crystal  symmetry  theory  result  expt.
SrGe2O5  P-1  DFT-r2SCAN  formation energy -2.25 eV per atom  -
KIrO3 (potassium iridium oxide)  Pm-3m  DFT-r2SCAN  width of the transparency window above the lowest plasmon 0.01 eV; width of the photon-energy interval showing hyperbolic behaviour 0.00 eV; C*_ab 18; lightness index L* 68; CIELAB a* -8; colour coordinate b* -16  -
PdSiSe  Pca21  DFT-HSE06  calculated energy gap 0.44 eV  -
CsAs4O6Br  P6/mmm  DFT-HSE06  calculated energy gap 4.29 eV  -
SbSCl  Pm  r2SCAN+D4  formation energy -0.59 eV per atom  -
ThGe2O6  R32  r2SCAN, of the electrons alone, at long wavelengths  refraction index 2.120; birefringence Δn 0.020  -
NbGaGe (niobium gallium germanide)  Fdd2  DFT-r2SCAN  formation energy -0.34 eV per atom  -
ordered Ba1.5Sr0.5NF  Cm  DFT-r2SCAN  formation energy -1.99 eV per atom  -
intermetallic TiHg  P4/nmm  DFT-PBEsol  D_calc 11.20 g/cc; density of states at the Fermi level 0.76 per eV per atom  -
LaRhSiH  P4/nmm  DFT-r2SCAN  volume per atom 16.9 Å³/atom  -
ordered Sn0.5Ge0.5Te  R3m  r2SCAN, of the electrons alone, at long wavelengths  birefringence Δn 0.461; refraction index 6.330  -
ordered Hf0.5Ti0.5C  R-3m  DFT-r2SCAN  D_calc 9.17 g/cc; energy relative to competing phases 47 meV atom⁻¹; E_coh per atom 7.55 eV per atom; density of states at the Fermi level 0.12 per eV per atom  -
intermetallic ZrCu4Ag  F-43m  DFT-PBEsol  ρ(300 K) for 8 nm × 8 nm wire 44.5 uOhm cm  -
Li2PdH3 (lithium palladium hydride)  Immm  DFT-r2SCAN  volume per atom 9.1 Å³/atom  -
Ca4NiN3 (calcium nickel nitride)  Amm2  r2SCAN+rVV10  D_calc 2.96 g/cc; energy relative to competing phases 62 meV atom⁻¹; E_coh per atom 4.38 eV per atom; density of states at the Fermi level 0.22 per eV per atom  -
stannite Cu2HgGeS4  I-42m  DFT-HSE06  volume per atom 20.2 Å³/atom  volume = 19.84 Å³/atom (diffraction)